## Ba<sub>2</sub>YTi<sub>3</sub>O<sub>8</sub> (P4/mmm), +4.5% shear deformation between [001] and [100]
PBE results
mean nearest-neighbour (NN) spacing: 2.128 Å
min. Ti–1NN distance: 1.959 Å
first-shell Ti bond distance (max.): 2.110 Å

## rutile WO<sub>2</sub> (P4<sub>2</sub>/mnm)
PET-OMAD-S (machine-learned potential) results
cell volume per atom: 11.0 Å^3/atom
observed: WO2 (P21/c): volume = 11.09 Å³/atom (diffraction)

## HfTiGe<sub>2</sub>Si<sub>2</sub> (F222), (001)-plane biaxial strain: +1.2%
PET-OMAD-S (machine-learned potential) results
E(ε) − E(0): 3.388 meV atom⁻¹
average in-plane stress (σ<sub>xx</sub> + σ<sub>yy</sub>)/2 (tensile > 0): 2.842 GPa

## KScHf2O6 (P4/mmm)
PBE results
remark: doubtful
average electron effective mass: 0.96 mₑ

## CoNi<sub>4</sub>Si<sub>10</sub> (I4/mmm), (001)-plane biaxial strain: +1%
PBE results
cell volume per atom: 13.3 Å^3/atom

## Sr<sub>3</sub>ZrTi<sub>2</sub>O<sub>9</sub> (Cmmm)
LDA results
calculated minimum direct band gap: 2.446 eV

## AlGaNSb (Pc), +1% [001] uniaxial strain
PBE results
unit-cell parameter a: 6.563 Å
b-axis length: 7.886 Å
lattice parameter c: 5.808 Å
density: 5.137 g/cc
mean nearest-neighbour (NN) spacing: 2.120 Å
min. N–1NN distance: 1.904 Å

## In<sub>4</sub>N<sub>3</sub>P (P3m1)
PBE+D3 results
N(E) within ~0.2 eV of E<sub>F</sub>: 0.098 states/eV per atom

## Al4AsSb3 (I-42m), +2.4% biaxial strain in the (001) plane
PBEsol results
unit-cell parameter a: 6.192 Å
lattice parameter c: 11.77 Å
density: 4.033 g/cc
mean nearest-neighbour (NN) spacing: 2.575 Å
min. Al–1NN distance: 2.509 Å
first-shell Al bond distance (max.): 2.704 Å

## SnWS<sub>2</sub>Se<sub>2</sub> (P3m1)
rVV10 results
calculated bandgap: 0.00 eV

## LaPd<sub>2</sub>P<sub>2</sub> (I4/mmm), (001)-plane biaxial strain: +1.2%
PBEsol results
unit-cell parameter a: 4.206 Å
lattice parameter c: 9.764 Å
density: 7.953 g/cc
mean nearest-neighbour (NN) spacing: 2.530 Å
min. Pd–1NN distance: 2.479 Å
first-shell Pd bond distance (max.): 2.479 Å
observed: unstrained LaPd2P2 (ThCr2Si2 type, I4/mmm): a = 4.188, c = 9.857 Å (X-ray powder diffraction)

## Sn<sub>5</sub>S<sub>4</sub>Se (I4/mmm)
WC results
remark: doubtful: it includes the strain energy of another functional's geometry
ΔE<sub>f</sub>: -0.46 eV/atom

## LiScNb<sub>2</sub>O<sub>6</sub> (P4/mmm)
MS2 results
remark: doubtful: it includes the strain energy of another functional's geometry
ΔE<sub>f</sub>: -2.38 eV/atom

## Heusler Ni2MnSn (Fm-3m), -1.5% biaxial strain in the (111) plane
PBE results
N(E) within ~0.2 eV of E<sub>F</sub>: 0.620 states/eV per atom
Fermi-surface average of v<sub>F</sub>: 4.620 10⁵ m/s
DOS spin polarization near E<sub>F</sub>: -28.68 %
maximum spin magnetic moment on a single atom: 3.811 Bohr magnetons

## TiPdGe (P-62m), -1% [11-20] uniaxial strain
PBEsol results
N(E) within ~0.2 eV of E<sub>F</sub>: 0.504 states/eV per atom
E(ε) − E(0): 0.903 meV atom⁻¹
axial stress under uniaxial loading (tensile positive): -1.694 GPa

## α-quartz GeO<sub>2</sub>
PBEsol results
cell volume per atom: 13.6 Å^3/atom
observed: volume = 13.54 Å³/atom (298 K, diffraction)

## InGa<sub>3</sub>O<sub>6</sub> (R3), +1.2% [0001] uniaxial strain
PBE results
unit-cell parameter a: 5.176 Å
lattice parameter c: 14.05 Å
density: 6.419 g/cc
mean nearest-neighbour (NN) spacing: 1.977 Å
min. In–1NN distance: 2.115 Å
first-shell In bond distance (max.): 2.288 Å

## Zr<sub>4</sub>ZnGeC<sub>2</sub> (P-6m2)
SevenNet-0 (machine-learned potential) results
Hill shear modulus: 42.84 GPa
Young's modulus (Voigt–Reuss–Hill average): 114.5 GPa
elastic modulus C<sub>11</sub>: 179.2 GPa
elastic modulus C<sub>12</sub>: 86.07 GPa
elastic modulus C<sub>13</sub>: 93.96 GPa
elastic modulus C<sub>33</sub>: 148.7 GPa

## L12 PtNi<sub>3</sub>, using the PtCu<sub>3</sub> cell parameters
CHGNet 0.3.0 (machine-learned potential) results
lowest ω<sub>opt</sub>(Γ) (< 0 if imaginary): 72.32 cm^-1

## Cs<sub>4</sub>SnO<sub>4</sub> (C2/c)
PBE results
cell volume per atom: 27.5 Å^3/atom
observed: Cs4SnO4 (P21/c): volume = 25.88 Å³/atom (diffraction)

## CuZnSSe (P3m1), (10-10)-plane biaxial strain: -1%
WC results
N(E) within ~0.2 eV of E<sub>F</sub>: 0.475 states/eV per atom
Fermi-surface average of v<sub>F</sub>: 3.955 10⁵ m/s

## WS<sub>2</sub>, two-dimensional structure, -2% in-plane biaxial strain
HSE06 results
ionization potential (IP): 6.15 eV

## In<sub>2</sub>PSb (R3m)
PET-OMat-S (machine-learned potential) results
cell volume per atom: 31.3 Å^3/atom

## HfZrS<sub>2</sub>Se<sub>2</sub>, two-dimensional structure, -1% in-plane biaxial strain
WC results
conduction band minimum below the vacuum level: 5.49 eV